First-principles data

formula & space group & system & theory & remark & result & experimental value \\
\hline
LuO$_{4}$P & I4$_{1}$/a & - & HISS & - & computed energy gap 8.86 eV & LuO4P (I41/amd): optical gap = 8.6 eV (host exciton creation energy) \\
PdTl2Cl6 & Fm-3m & Al substituting for Tl, 1 in 8 & HSE & - & computed widest DOS gap near the Fermi level E$_{F}$ 1.490 eV; computed energy gap between occupied and unoccupied states 1.490 eV & - \\
C$_{2}$N$_{2}$S$_{4}$Sc$_{3}$Y$_{5}$ & Cm & - & r2SCAN+D3(BJ) & - & density of states N(E) averaged over approximately E$_{F}$ ± 0.4 eV 0.239 states/eV per atom; Y$_{4}$CNS$_{2}$–Sc$_{4}$CNS$_{2}$ mixing energy (P2/m endmembers as reference) 34.41 meV per atom & - \\
BiIn$_{3}$Sn & P2$_{1}$/m & - & GGA-PBEsol & - & computed energy gap 0.00 eV & - \\
MnPPt$_{5}$ & P4/mmm & gold-on-platinum substitution (AuPt) (11-fold site), site fraction 1/20 & PBEsol+DMFT & - & largest screened d-shell local moment in the paramagnetic phase 4.151 μ_B; largest instantaneous d-shell moment m$_{inst}$ 4.227 μ_B & - \\
C$_{2}$InSZr$_{4}$(11$\bar{2}$0) slab & P$\bar{6}$m2 & 8.4 Å thick film & MS-PBEl & - & density of states N(E) averaged over approximately E$_{F}$ ± 0.2 eV 0.591 states/eV per atom & - \\
Al$_{3}$As$_{7}$GaIn$_{3}$ & Imm2 & neutral aluminum-site vacancy (VAl) (site 3 of 3), 28-atom simulation cell, with respect to the elemental phases & HSE & doubtful: it includes the strain energy of another functional's geometry & ΔE$_{f}$ 4.65 eV & - \\
ferroelectric LiNbO$_{3}$ & - & lanthanum-on-niobium substitution (LaNb), site fraction 1/8 & r²SCAN & - & substitution energy 4.56 eV & - \\
VSiSb & P4/nmm & (100) surface, 8.8 Å film & HSE & - & computed energy gap 0.00 eV & - \\
CdO$_{8}$Sn$_{2}$Zn$_{3}$ & R$\bar{3}$m & neutral cadmium-on-tin antisite (CdSn), 28-atom simulation cell, with respect to the elemental phases & HSE & doubtful: it includes the strain energy of another functional's geometry & ΔE$_{f}$ 4.92 eV & - \\
Mg4ZnGa & - & (110) film, about 12 Å thick & HSE12 & doubtful & density of states N(E) averaged over approximately E$_{F}$ ± 0.2 eV 0.344 states/eV per atom & - \\
Ag$_{4}$Au$_{4}$Sn(110) slab & I4/mmm & 18.9 Å thick film & r²SCAN & - & average distance from each atom to its closest neighbor 2.872 Å; height difference between the highest and lowest nuclei in the film 16.99 Å; smallest interatomic separation 2.830 Å & - \\
Zn2CdTe3 & Cmc21 & - & r²SCAN & - & computed smallest valence-to-conduction band gap at the same k-point 1.576 eV & - \\
Ca2MgSe3 & Immm & As substituting for Se (site 2 of 2), 1 in 15 & GGA-PBEsol & doubtful: the moment doesn't fit the electron count, so bands are partly filled on this k-mesh & net spin magnetic moment per cell 0.852 μ_B; maximum site-projected spin moment 0.311 μ_B & - \\
Ag$_{8}$In & I4/mmm & - & HSEsol & - & computed energy gap 0.00 eV & - \\
Cu$_{2}$Mg & P6$_{3}$/mmc & - & r2SCAN+rVV10 & - & density of states N(E) averaged over approximately E$_{F}$ ± 0.4 eV 0.358 states/eV per atom & - \\
Ge$_{2}$Hf$_{2}$Ru(100) slab & P4/mbm & 6.4 Å thick film & GGA-PBEsol & - & density of states N(E) averaged over approximately E$_{F}$ ± 0.2 eV 0.640 states/eV per atom & - \\
RhSnY$_{2}$(010) slab & P2$_{1}$/m & 7.7 Å thick film & optB88-vdW & - & work function 3.58 eV & - \\
Co$_{2}$Cu$_{3}$Ni$_{2}$(0001) slab & R$\bar{3}$m & 14.3 Å thick film & GGA-PBEsol & - & magnetic moment per atom 0.68 Bohr magnetons per atom & - \\
AuNi & - & film with its surfaces parallel to the (001) planes, thickness ~14 Å, Cu replacing the outermost Au atoms & GGA-PBEsol & - & magnetic moment per atom 0.20 Bohr magnetons per atom & - \\
Fr$_{2}$Ni$_{3}$Te$_{4}$ & Fmmm & - & PET-MAD-S 1.6 (machine-learned potential) & without LO-TO splitting & ω$_{max}$(Γ) 241 1/cm & - \\
chalcopyrite N$_{2}$SiZn & - & - & DD-r2SCANH & - & computed widest DOS gap near the Fermi level E$_{F}$ 5.330 eV; computed energy gap between occupied and unoccupied states 5.330 eV & - \\
YZn$_{3}$(001) slab & Pnma & 9.9 Å thick film & LDA & - & work function 3.46 eV & - \\
Mg$_{2}$SeTe & R3m & - & r²SCAN & - & enthalpy of formation -1.24 eV atom⁻¹ & - \\
CdGaSbSe & R3m & - & GGA-PBEsol & - & mean atomic volume 28.3 A^3/atom & - \\
C$_{5}$Hf$_{2}$Nb$_{2}$V & R3m & tungsten-on-vanadium substitution (W$_{\mathrm{V}}$), site fraction 1/4 & LDA & - & density of states N(E) averaged over approximately E$_{F}$ ± 0.4 eV 0.316 states/eV per atom & - \\
BaGa$_{2}$Pt(11$\bar{2}$0) slab & R$\bar{3}$m & 8.6 Å thick film & HISS+SOC & - & computed energy gap 0.00 eV & - \\
Si$_{2}$TaZr$_{3}$ & Fmm2 & tungsten-on-tantalum substitution (WTa), site fraction 1/6 & LDA & - & density of states N(E) averaged over approximately E$_{F}$ ± 0.4 eV 0.496 states/eV per atom & - \\
Pb$_{4}$S$_{3}$Se$_{2}$Sn & Cm & - & HSE & - & computed energy gap 0.76 eV & - \\
Ag$_{2}$Co$_{3}$Cu$_{2}$(100) slab & I4mm & 4.0 Å thick film & BLYP & - & magnetic moment per atom 0.75 Bohr magnetons per atom & - \\
F$_{2}$O$_{6}$P$_{2}$Ti & P$\bar{3}$ & germanium-on-phosphorus substitution (GeP), site fraction 1/6 & r2SCAN+rVV10 & doubtful: the moment doesn't fit the electron count, so bands are partly filled on this k-mesh & net spin magnetic moment per cell 0.778 μ_B; maximum site-projected spin moment 0.049 μ_B & - \\
AgCu$_{5}$Sc$_{4}$ & Amm2 & - & HSE & - & enthalpy of formation -0.24 eV atom⁻¹ & - \\